First-principles data

With PBEsol, we obtain for alpha-GeTe (-1% biaxial strain in the (0001) plane) an elastic constant C33 of 56.52 GPa, an elastic constant C44 of 45.58 GPa, an energy relative to the unstrained cell of 1.729 meV/atom, a mean in-plane stress, positive in tension of -1.052 GPa, a Poisson's ratio (Hill average) of 0.196 and a longitudinal speed of sound in a polycrystal of 3.792 km/s. Measurements on unstrained GeTe (R3m) find a Poisson's ratio of 0.27 (resonant ultrasound spectroscopy at room temperature) and a longitudinal speed of sound of 3.3 km/s (polycrystal, resonant ultrasound spectroscopy).
With PBEsol, we obtain for AlB2-type ZrB₂ (at 5 GPa) an elastic constant C33 of 482.7 GPa, an elastic constant C44 of 281.8 GPa, a Poisson's ratio (Hill average) of 0.141, a longitudinal speed of sound in a polycrystal of 9.827 km/s, a transverse speed of sound in a polycrystal of 6.350 km/s and an elastic Debye temperature of 966.4 K. In the lab, ZrB2 (P6/mmm) at ambient pressure shows a C33 of 436.1 GPa (single crystal, 300 K), a C44 of 247.5 GPa (single crystal, 300 K), a Poisson's ratio of 0.11 (polycrystal) and a Debye temperature of 585 K.
Calculations on hexagonal La2O3 in P-3m1 with PBEsol yield an elastic constant C33 of 133.8 GPa, an elastic constant C44 of 64.57 GPa, a Poisson's ratio (Hill average) of 0.342, a longitudinal speed of sound in a polycrystal of 5.193 km/s, a transverse speed of sound in a polycrystal of 2.547 km/s and an elastic Debye temperature of 337.9 K. Experimentally, it has a Debye temperature of 433 K.
With r2SCAN, we obtain for TiMoN in I41md an elastic constant C33 of 259.4 GPa, an elastic constant C44 of 98.10 GPa, a Drude plasma energy (mean over directions) of 3.240 eV, a Drude plasma energy (in the basal plane) of 3.531 eV, a Drude plasma energy (along c) of 2.560 eV and a resistivity times mean free path, ρλ (mean over directions) of 13.43 10⁻¹⁶ Ω m².
With PBEsol, we obtain for C40 CrSi₂ in P6₂22, no. 180 an elastic constant C33 of 439.2 GPa, an elastic constant C44 of 160.2 GPa, a Poisson's ratio (Hill average) of 0.187, a longitudinal speed of sound in a polycrystal of 9.167 km/s, a transverse speed of sound in a polycrystal of 5.689 km/s and an elastic Debye temperature of 825.1 K. Experiment gives it a C33 of 385.2 GPa (single crystal), a C44 of 149.1 GPa (single crystal), a Poisson's ratio of 0.18 and a Debye temperature of 793 K (single crystal, from elastic constants, from the single-crystal elastic constants of Nakamura).
Calculations on hexagonal VMo₃N₄ in P-6m2, no. 187 with PBEsol yield an elastic constant C33 of 820.9 GPa, an elastic constant C44 of 167.5 GPa, a Poisson's ratio (Hill average) of 0.260, a longitudinal speed of sound in a polycrystal of 8.742 km/s, a transverse speed of sound in a polycrystal of 4.976 km/s and an elastic Debye temperature of 777.0 K.
Calculations on tetragonal WTiGe₂Si₂ in P4mm, no. 99 with PBEsol yield an elastic constant C33 of 347.4 GPa, an elastic constant C44 of 174.5 GPa, a Drude plasma energy (mean over directions) of 4.467 eV, a Drude plasma energy (in the basal plane) of 4.820 eV, a Drude plasma energy (along c) of 3.660 eV and a resistivity times mean free path, ρλ (mean over directions) of 14.59 10⁻¹⁶ Ω m².
Calculations on rhombohedral ScAlN₂ in R-3m, no. 166 with PBEsol yield an elastic constant C33 of 510.9 GPa, an elastic constant C44 of 143.9 GPa, a Poisson's ratio (Hill average) of 0.220, a longitudinal speed of sound in a polycrystal of 10.25 km/s, a transverse speed of sound in a polycrystal of 6.137 km/s and an elastic Debye temperature of 946.0 K.
With PBEsol, we obtain for Nb₂CAs MAX phase an elastic constant C33 of 361.9 GPa, an elastic constant C44 of 183.6 GPa, a Poisson's ratio (Hill average) of 0.252, a longitudinal speed of sound in a polycrystal of 7.040 km/s, a transverse speed of sound in a polycrystal of 4.052 km/s and an elastic Debye temperature of 555.5 K. As measured, it has a Debye temperature of 520 K (211 MAX phase, calorimetric).
With PBEsol, we obtain for tetragonal Ti₂RuAl₅ in P4/mmm, no. 123 an elastic constant C33 of 177.5 GPa, an elastic constant C44 of 84.96 GPa, a Poisson's ratio (Hill average) of 0.284, a longitudinal speed of sound in a polycrystal of 6.859 km/s, a transverse speed of sound in a polycrystal of 3.767 km/s and an elastic Debye temperature of 505.7 K.
Calculations on tetragonal BaO2 in I4/mmm with PBEsol yield an elastic constant C33 of 148.3 GPa, an elastic constant C44 of 31.12 GPa, a Poisson's ratio (Hill average) of 0.285, a longitudinal speed of sound in a polycrystal of 4.773 km/s, a transverse speed of sound in a polycrystal of 2.618 km/s and an elastic Debye temperature of 344.7 K.
Calculations on rhombohedral HfWVC₂ in R3m, no. 160 with PBEsol yield an elastic constant C33 of 483.4 GPa, an elastic constant C44 of 143.6 GPa, a Drude plasma energy (mean over directions) of 4.190 eV, a Drude plasma energy (in the basal plane) of 4.181 eV, a Drude plasma energy (along c) of 4.208 eV and a resistivity times mean free path, ρλ (mean over directions) of 15.42 10⁻¹⁶ Ω m².
Calculations on RbScS2 in R-3m with PBEsol yield an elastic constant C33 of 103.5 GPa, an elastic constant C44 of 32.79 GPa, a Poisson's ratio (Hill average) of 0.242, a longitudinal speed of sound in a polycrystal of 5.263 km/s, a transverse speed of sound in a polycrystal of 3.071 km/s and an elastic Debye temperature of 354.1 K.
With PBEsol, we obtain for wurtzite AlN in P63mc (+0.5% biaxial strain in the (0001) plane) an elastic constant C33 of 342.8 GPa, an elastic constant C44 of 112.7 GPa, an energy relative to the unstrained cell of 0.705 meV/atom, a mean in-plane stress, positive in tension of 2.215 GPa, a Poisson's ratio (Hill average) of 0.248 and a longitudinal speed of sound in a polycrystal of 10.48 km/s. In experiments on unstrained AlN (P63mc), the Poisson's ratio is 0.25 (ceramic, 298 K) and the longitudinal speed of sound is 10.72 km/s (typical polycrystalline ceramic, density 3.23 g/cm3). In experiments on unstrained AlN (wurtzite, P63mc), the C33 is 395 GPa and the C44 is 120 GPa (300 K).
With PBEsol, we obtain for InAlN2 in P3m1 an elastic constant C33 of 332.8 GPa, an elastic constant C44 of 62.08 GPa, a Poisson's ratio (Hill average) of 0.297, a Vickers hardness (empirical estimate) of 11.44 GPa, a longitudinal speed of sound in a polycrystal of 6.938 km/s and a transverse speed of sound in a polycrystal of 3.725 km/s.
Calculations on trigonal ScInN₂ in P3m1, no. 156 (-2% biaxial strain in the (0001) plane) with PBEsol yield an elastic constant C33 of 204.1 GPa, an elastic constant C44 of 39.45 GPa, an energy relative to the unstrained cell of 8.294 meV/atom, a mean in-plane stress, positive in tension of -4.590 GPa, a Poisson's ratio (Hill average) of 0.363 and a longitudinal speed of sound in a polycrystal of 6.347 km/s.